Computed values

HSE06 predicts that the TaTe4(110) surface in P4/mcc (9.4 Å thick film) (remark: doubtful: the step to a band edge, which was taken from another method's bands, may not hold here) has a calculated bandgap energy of 0.00 eV. In the lab, bulk TaTe4 (P4/mcc) shows a band gap of 0 eV (metallic, no gap).
PET-OMAD-S (machine-learned potential) predicts that Ge3C2 in Cm has a formation enthalpy of 0.75 eV/atom.
WC gives a sheet of CdMnBr4 a valence band maximum below the vacuum level of 5.90 eV.
r2SCAN gives RhAl3 in P4/mmm (remark: doubtful: it includes the strain energy of another functional's geometry) a formation enthalpy of -0.53 eV/atom.
WC predicts that Bi3GaO6 in R3 has a volume per atom of 14.7 Å³ per atom.
PBE+D3 predicts that Sn substituting for Al in AlGa3O6 in R3 (1 in 4) has a calculated largest eigenvalue gap in the neighborhood of the Fermi level of 2.625 eV and a calculated electronic gap between occupied and empty levels of 0.000 eV. Experiment gives Al0.5Ga1.5O3 (alloy, monoclinic beta, C2/m) a band gap of 5.15 eV (film, XPS energy loss onset).
PET-OMat-S (machine-learned potential) gives ZrWTe8 in P422 a Voigt–Reuss–Hill shear modulus of 16.72 GPa, an aggregate Young's modulus Y (VRH) of 41.02 GPa, a C11 of 60.72 GPa, a C12 of 13.28 GPa, a C13 of 3.67 GPa and a C33 of 62.78 GPa.
r2SCAN predicts that the RuIrO4(100) surface in P-421m (8.9 Å thick film) has a calculated bandgap energy of 0.00 eV.
LAK gives a neutral N vacancy defect (next to 2 Al, 2 In and 2 Sc) in Sc2InAl3N6 in Cm (36-atom supercell) a calculated largest eigenvalue gap in the neighborhood of the Fermi level of 1.725 eV and a calculated electronic gap between occupied and empty levels of 0.000 eV.
PBEsol gives a (0001) film of Cu3Sn (about 8 Å thick, with Ga for the outermost Sn) an average distance from each atom to its closest neighbor of 2.585 Å, a thickness between the outermost atoms of 6.377 Å and a first-neighbor distance from a substitutional site to the film's host atoms of 2.687 Å.
optB88-vdW gives Br substituting for Te in W2S3Te in Pmn21 (1 in 4) (remark: doubtful: it includes the strain energy of another functional's geometry) a substitution energy of 0.34 eV.
r2SCAN gives Cd2SnS3 in P21/m a formation enthalpy of -0.61 eV/atom.